AgCsF<sub>3</sub> perovskite, chlorine substituting for fluorine (Cl<sub>F</sub>) (6-fold site), 16.7% Cl doping by PBE => lattice parameter a 6.853 Å, c 9.159 Å, average of the 2 shortest interatomic distances from the doping site 2.407 Å, ΔV<sub>atom</sub>/V<sub>atom</sub> 14.54 %
B<sub>2</sub>NP (space group R3m) by r2SCAN => lattice parameter a 2.908 Å, c 14.42 Å
rutile VO<sub>2</sub> (space group P4<sub>2</sub>/mnm) by LDA => lattice parameter a 4.534 Å, c 2.722 Å; vs experimental value: a = 4.53, c = 2.869 Å (VO2 (R), rutile, polycrystal)
Al<sub>2</sub>GaAs<sub>3</sub> (space group Immm) by PBEsol => lattice parameter a 3.747 Å, lattice parameter b 5.263 Å, c 11.21 Å, mass per unit volume 5.233 g/cm^3, average nearest-neighbour interatomic distance 2.622 Å, shortest interatomic distance 2.617 Å
GaSb (space group P3m1), magnesium substituting for gallium (Mg<sub>Ga</sub>), 1 of 18 replaced by r2SCAN => lattice parameter a 4.334 Å, c 7.148 Å, average of the 4 shortest interatomic distances from the doping site 2.746 Å, ΔV<sub>atom</sub>/V<sub>atom</sub> 0.773 %
ordered PbZr<sub>0.5</sub>Ti<sub>0.5</sub>O<sub>3</sub> (space group I4mm), gallium substituting for lead (Ga<sub>Pb</sub>), 1 of 6 replaced by PBE => lattice parameter a 5.565 Å, c 9.524 Å, average of the 4 shortest interatomic distances from the doping site 2.134 Å, ΔV<sub>atom</sub>/V<sub>atom</sub> 1.292 %
SnPbSTe (space group R3m), gallium substituting for lead (Ga<sub>Pb</sub>), 14.3% Ga doping by PBE => lattice parameter a 4.357 Å, c 21.45 Å, average of the 6 shortest interatomic distances from the doping site 3.103 Å, ΔV<sub>atom</sub>/V<sub>atom</sub> -1.613 %
PdNa<sub>2</sub>C<sub>2</sub> (space group P-3m1) by r2SCAN => lattice parameter a 4.432 Å, c 5.251 Å; vs experimental value: a = 4.464 Å (powder diffraction)
CuAl (space group R-3m) by r2SCAN => lattice parameter a 2.742 Å, c 12.28 Å, mass per unit volume 5.642 g/cm^3, average nearest-neighbour interatomic distance 2.587 Å, shortest interatomic distance 2.587 Å; vs experimental value: CuAl (body-centered orthorhombic): density 5.13 g/cm³
Pt<sub>2</sub>SnSe<sub>6</sub> (space group P-3m1), antimony substituting for selenium (Sb<sub>Se</sub>) (site 2 of 3), 16.7% Sb doping by r2SCAN+D3(BJ) => lattice parameter a 3.733 Å, c 17.61 Å, average of the 3 shortest interatomic distances from the doping site 3.019 Å, ΔV<sub>atom</sub>/V<sub>atom</sub> 3.706 %
TaWS3Te (space group P3m1), N substituting for S (site 3 of 3), 3.7% N by PBE+D3(BJ) => lattice parameter a 3.305 Å, c 12.38 Å, average of the 3 shortest interatomic distances from the doping site 2.043 Å, ΔV<sub>atom</sub>/V<sub>atom</sub> -0.253 %
TiO<sub>2</sub> (space group Fd-3m), fluorine substituting for oxygen (F<sub>O</sub>), 25% F doping by PBE => lattice parameter a 8.575 Å, average of the 2 shortest interatomic distances from the doping site 1.968 Å
ordered Sn<sub>0.125</sub>Si<sub>0.375</sub>Ge<sub>0.5</sub> (space group P3m1), manganese substituting for silicon (Mn<sub>Si</sub>) (next to 3 Ge and 1 Si), 1 of 12 replaced by PBE => lattice parameter a 4.066 Å, c 13.37 Å, average of the 4 shortest interatomic distances from the doping site 2.435 Å, ΔV<sub>atom</sub>/V<sub>atom</sub> 0.255 %
ε-GaTe (space group P-6m2) by PBE+D3(BJ) => lattice parameter a 4.086 Å, c 16.49 Å
Ni<sub>5</sub>Pt<sub>4</sub>Fe<sub>3</sub> (space group Pmmm), zinc substituting for platinum (Zn<sub>Pt</sub>) (site 1 of 2), 25% Zn doping by r2SCAN => lattice parameter a 3.693 Å, lattice parameter b 3.641 Å, c 11.15 Å, average of the 12 shortest interatomic distances from the doping site 2.604 Å, ΔV<sub>atom</sub>/V<sub>atom</sub> -1.638 %
HgGeN<sub>2</sub> (space group P3m1), lithium substituting for mercury (Li<sub>Hg</sub>), 25% Li doping by PBEsol => lattice parameter a 3.199 Å, c 5.857 Å, average of the 4 shortest interatomic distances from the doping site 2.031 Å, ΔV<sub>atom</sub>/V<sub>atom</sub> -5.433 %